First-principles data

NbCrMn2O6 (R3) by r2SCAN+U → average volume per atom 11 Å^3/atom
Lu2CoMnO6 (P21/c) by r2SCAN+U → average volume per atom 11 Å^3/atom
Al4GaZnFe2 (Pnnm) by DFT-r2SCAN → average volume per atom 15 Å^3/atom
V6O13 (Cm) by DFT-r2SCAN → average volume per atom 12 Å^3/atom; vs experimental value: V6O13 (Pc): volume 11.52 Å³/atom (95 K, diffraction)
GaLi3Br4 (Pm-3m) by r2SCAN+rVV10 → average volume per atom 23 Å^3/atom
Sr2KPCl2 (P-3m1) by DFT-r2SCAN → average volume per atom 30 Å^3/atom
IrSeBr (Pnma), non-spin-polarized by r2SCAN+D4 → average volume per atom 22 Å^3/atom
Ga6Fe4Mn2Ti (Immm) by DFT-r2SCAN → average volume per atom 14 Å^3/atom